Computed values

- SnGe₄Si (Imm2): rMS-RPBEl cell volume per atom 24.7 A^3/atom
- phi-AgIn2 (I4/mcm), at 1 GPa: PET-MAD-S 1.6 (machine-learned potential) cell volume per atom 22.1 A^3/atom [measured: AgIn2 (I4/mcm) at ambient pressure: volume = 22.17 Å³/atom (diffraction)]
- AgCuAsO4 (I-4): SCAN0 cell volume per atom 13.8 A^3/atom
- InBiO₄ (P2/c), (001) biaxial strain, ε = -1.5%: PBEsol cell volume per atom 12.9 A^3/atom
- Fr2KH3 (I4/mmm): PET-MAD-S 1.6 (machine-learned potential) cell volume per atom 30.5 A^3/atom
- TiNbNi₂Zn₂ (P3̄m1), -1% uniaxial deformation along [11̄00]: PET-OMat-S (machine-learned potential) cell volume per atom 13.7 A^3/atom
- CsRbNa₂S₂ (P4mm): M06-SX cell volume per atom 29.4 A^3/atom
- Mg3N2 (R-3c): SevenNet-0 (machine-learned potential) cell volume per atom 12.2 A^3/atom
- TaPtNi₂ (I4/mmm): HSE06 cell volume per atom 13.2 A^3/atom
- B1 ZnO: WC cell volume per atom 9.7 A^3/atom [measured: ZnO (P63mc): volume = 11.90 Å³/atom (293 K, diffraction)]
- Mg₂SiGeO₆ (R3): LDA cell volume per atom 9.1 A^3/atom
- Ba₂MgO₃ (Immm): SevenNet-0 (machine-learned potential) cell volume per atom 17.6 A^3/atom
- PdPt₂Se₆ (R3̄): r²SCAN+rVV10 cell volume per atom 20.5 A^3/atom
- Cs₂ThSnS₄ (P2/m): PBEsol cell volume per atom 30.5 A^3/atom
- 2H-SiC (P63mc), -0.8% uniaxial strain along [1-100]: SCAN cell volume per atom 10.2 A^3/atom [measured: unstrained SiC (P63mc): volume = 10.34 Å³/atom (diffraction)]
- Sn₅S₃Se₂ (Immm): PBEsol cell volume per atom 24.7 A^3/atom
- Ba₃Sr₃SSe₃Te₂ (Cm): r²SCAN+SOC cell volume per atom 35.4 A^3/atom
- PbCd₂STe₂ (P3m1): LDA cell volume per atom 31.5 A^3/atom
- yuanjiangite (AuSn): PET-OMat-S (machine-learned potential) cell volume per atom 23.9 A^3/atom [measured: volume = 22.35 Å³/atom (diffraction)]
- FrKCl₂ (R3̄m): HSE12 cell volume per atom 38.4 A^3/atom
- Ni₄AlGe₃ (Im3̄m): mBEEF cell volume per atom 12.0 A^3/atom
- Ga₂AlInP₄ (Amm2): HSE06 cell volume per atom 21.7 A^3/atom
- Cs₂PdH₂ (I4/mmm): optB86b-vdW cell volume per atom 25.9 A^3/atom
- MgCd₄S₂Se₃ (R3m): LDA cell volume per atom 25.9 A^3/atom